PBEsol predicts that Li2IrCd (F-43m, no. 216) (remark: without LO-TO splitting) has a highest zone-center phonon frequency of 385 cm⁻¹.

WC predicts that InN (indium nitride) (P-6m2, no. 187) has a mean Fermi velocity of 4.060 10⁵ m/s.

Experiment gives BN (F-43m) a volume of 5.91 Å³/atom (diffraction). LDA predicts that BN (boron nitride) (F-43m, no. 216) has a volume of 5.7 Å³ per atom.

rev-vdW-DF2 gives Ta3NbN4 (C2) a hole mass (harmonic mean over directions) of 0.178 m_e.

PBE predicts that ordered Si0.5Ge0.5 (C2/c, no. 15) (1 GPa) (remark: doubtful) has a mean electron effective mass of 0.27 electron masses.

MACE-MPA-0 (machine-learned potential) predicts that Ta4VC5 (C2/m, no. 12) has a bulk modulus of 344 GPa.

HSE06 predicts that NaThCuS3 (Cmcm) has a computed smallest direct gap of 2.905 eV.

r²SCAN+rVV10 predicts that LiHg3O2 (R-3m, no. 166) has a density of states within about 0.2 eV of the Fermi level of 0.232 states/eV per atom.

As measured, ZrHg3 (Pm-3m) has a = 4.365 Å (ordered Cu3Au type). PBEsol gives ZrHg3 (Pm-3m, no. 221) a lattice constant a of 4.370 Å, a density of 13.79 g/cm³ and a mean distance to the nearest neighbour of 3.090 Å.

PBEsol gives Ba3ZrTi2O9 (Pmm2, no. 25) (6 GPa) a computed smallest direct gap of 2.478 eV.

PBE predicts that hafnium indium carbide MAX phase (+3% equibiaxial strain in (0001)) has a strain normal to the (0001) plane of -1.498 %.

r2SCAN gives GaTe (gallium telluride) (Pm-3m, no. 221) (remark: doubtful) a density of states within about 0.2 eV of the Fermi level of 0.566 states/eV per atom.

LDA predicts that Mg2Cu3Au (R-3m, no. 166) has a density of states within about 0.2 eV of the Fermi level of 0.421 states/eV per atom.

PET-MAD-S 1.6 (machine-learned potential) gives TaAs (tantalum arsenide) (I41md, no. 109) a volume of 17.3 Å³ per atom.

SevenNet-0 (machine-learned potential) predicts that Cu2InAlO4 (C2/m) (-0.5% biaxial strain in the (001) plane) (remark: without LO-TO splitting) has a highest zone-center phonon frequency of 678 cm⁻¹.

SevenNet-0 (machine-learned potential) gives Ti2NbN3 (P-3m1) (+2.4% biaxial strain in the (0001) plane) an energy relative to the unstrained cell of 10.38 meV/atom and a mean in-plane stress, positive in tension of 6.844 GPa.

PBEsol gives ordered Sc0.8In0.2N (C2/m, no. 12) (under uniaxial strain of -0.8% in the [001] direction) a longest distance from In to its first shell of neighbours of 2.313 Å and a mean transverse strain of 0.164 %.

PET-OMat-S+D3(BJ) (machine-learned potential) predicts that LT-TiPtGe has a shear modulus (Hill average) of 49.22 GPa, a Young's modulus (Hill average) of 133.9 GPa, an elastic constant C11 of 198.1 GPa, an elastic constant C12 of 140.8 GPa, an elastic constant C44 of 70.75 GPa and a Poisson's ratio (Hill average) of 0.360.

PET-OMat-S+D3(BJ) (machine-learned potential) predicts that Hg2NBr (bromide of Millon's base) (R3m, no. 160) (remark: without LO-TO splitting) has a highest zone-center phonon frequency of 434 cm⁻¹.

PET-MAD-S 1.6 (machine-learned potential) gives ordered In0.125Al0.875N (P4/mmm, no. 123) a volume of 9.0 Å³ per atom.

r2SCAN gives K3ClI2 (P-3m1, no. 164) (+2.4% equibiaxial strain in (11-20)) a lowest optical phonon at the zone centre (negative if imaginary) of 40.19 cm⁻¹, a mean electronic relative permittivity of 2.572 and a long-wavelength refractive index (mean over directions) of 1.604.

TPSS predicts that HfNbAlC (P-3m1, no. 164) (ordered P-3m1 structure with 17% unlike-atom pairs) has a computed band gap of 0.00 eV.

rVV10 predicts that PbSnCTe (R3m, no. 160) (remark: doubtful) has a lattice constant c of 25.49 Å.

Experimentally, TaMoN (P4/nmm) has a volume of 12.34 Å³/atom (diffraction). TPSS gives TaMoN (P3m1) a volume of 12.9 Å³ per atom.

PBE gives V2SiN2S2 (P-6m2, no. 187) (-2.4% equibiaxial strain in (0001)) (remark: without LO-TO splitting) a highest zone-center phonon frequency of 992 cm⁻¹.

WC predicts that Mg5ZnS6 (C2/m) (+2% uniaxial strain along [100]) has a volume of 17.7 Å³ per atom.

GFN1-xTB (tight binding) gives NbWMo2Se8 (P3m1) (at 2 GPa) a density of states within about 0.4 eV of the Fermi level of 0.288 states/eV per atom.

PBE predicts that Ag3Cu2In (P-6m2) (+1.5% biaxial strain in the (0001) plane) has a lattice constant a of 3.010 Å, a lattice constant c of 13.26 Å, a density of 9.025 g/cm³, a mean distance to the nearest neighbour of 2.765 Å, a shortest distance from In to its first shell of neighbours of 2.782 Å and a longest distance from In to its first shell of neighbours of 3.010 Å.

PBE+D3(BJ) gives InGaSe2 (P-3m1) a computed smallest direct gap of 0.409 eV.

LDA predicts that CsAu (cesium auride) (Pm-3m, no. 221) ([111] axis strained by -2.25%, remaining dimensions unchanged) has a mean distance to the nearest neighbour of 3.434 Å, a shortest distance from Au to its first shell of neighbours of 3.434 Å and a longest distance from Au to its first shell of neighbours of 3.504 Å.

PBEsol gives MgZnHgTe3 (C2221, no. 20) a hole mass (harmonic mean over directions) of 0.213 m_e and an energy relative to the Imm2 order of -0.163 meV/atom.

AM05 predicts that CuTa (Cmcm, no. 63) has a computed band gap of 0.00 eV.